vdW-DF-cx gives L21 AlMnCu<sub>2</sub> a unit-cell edge length a of 5.869 angstrom. In the lab, it shows a = 5.912 Å (cubic).
HSE06 hybrid DFT gives TaAlCa<sub>2</sub>O<sub>6</sub> (space group P2<sub>1</sub>/c) a unit-cell edge length a of 5.360 angstrom, a b of 5.423 angstrom, a unit-cell edge length c of 9.297 angstrom and an angle β between lattice vectors a and c of 125.08 degrees.
vdW-DF-cx gives rock-salt BaO a unit-cell edge length a of 5.499 angstrom. Measurements on BaO (Fm-3m) find a = 5.534 Å (cubic).
OFR2 predicts that MoI<sub>2</sub> (space group Cmce) has a unit-cell edge length a of 16.199 angstrom, a b of 12.618 angstrom and a unit-cell edge length c of 12.613 angstrom. In experiments on it, a = 15.803, b = 12.562, c = 12.562 Å (diffraction, on the paper's own axes).